Simulation summary

With PBEsol, we obtain for ScCu in No. 221 (fixed ScAu cell) a mean distance to the nearest neighbour of 2.908 Å and a mean distance from the Cu site to its 8 nearest neighbours of 2.908 Å.

With PBEsol, we obtain for Ag<sub>2</sub>H in No. 164 an elastic constant C33 of 183.2 GPa, an elastic constant C44 of 12.18 GPa, a Poisson's ratio (Hill average) of 0.416, a longitudinal speed of sound in a polycrystal of 3.891 km/s, a transverse speed of sound in a polycrystal of 1.479 km/s and an elastic Debye temperature of 218.0 K.

Calculations on Cu3Au-type ScPt<sub>3</sub> (uniaxial strain ε = +3% along [001]) with PBEsol (remark: without LO-TO splitting) yield a highest zone-center phonon of 232 cm⁻¹.

Calculations on PbZnS<sub>2</sub> in No. 115 with BLYP yield an electron effective mass of 0.37 electron masses.

With GW (G0W0@PBEsol), we obtain for ordered In<sub>0.5</sub>Al<sub>0.5</sub>P in No. 115 (+2.4% equibiaxial strain in (100), other strain components zero) a calculated smallest direct gap of 1.969 eV. Measurements on In0.5Al0.5P (zincblende random alloy, F-43m) find a smallest direct gap of 2.6 eV (film, low-temperature optical absorption).

With PBEsol, we obtain for hexagonal VB<sub>2</sub> an elastic constant C13 of 134.9 GPa, an elastic constant C33 of 510.3 GPa, an elastic constant C44 of 242.2 GPa, a Poisson's ratio (Hill average) of 0.168, a longitudinal speed of sound in a polycrystal of 11.06 km/s and a transverse speed of sound in a polycrystal of 6.987 km/s.

With revPBE+D3(BJ), we obtain for ordered In<sub>0.5</sub>Al<sub>0.5</sub>N in No. 160 ((0001) in-plane biaxial strain of -3%) a calculated band gap of 0.89 eV. In experiments on In0.5Al0.5N (alloy, wurtzite, P63mc), the optical gap is 2.56 eV (film, sputtered on sapphire, degenerate n-type 10^20-10^21 cm-3, Burstein-Moss shifted).

With HSE06@PBE, we obtain for hexagonal La<sub>2</sub>O<sub>3</sub> in No. 164 a calculated band gap of 5.72 eV. Experiment gives it a band gap of 5.5 eV.

With PET-OMAD-S (machine-learned potential), we obtain for Ru2RhAl3 in P-3m1 a formation energy of -0.82 eV per atom.

With PBEsol, we obtain for ScInN2 in P-4m2 (+1% biaxial strain in the (001) plane) a strain normal to the (001) plane of -1.513 %.

Calculations on LiPN2 in I-42d (at 20 GPa) with PBE0@PBE yield a calculated smallest direct gap of 6.333 eV.

Calculations on Cr in No. 229 with PBEsol yield a volume of 11.1 Å³ per atom. Experiment gives it a volume of 11.99 Å³/atom (diffraction).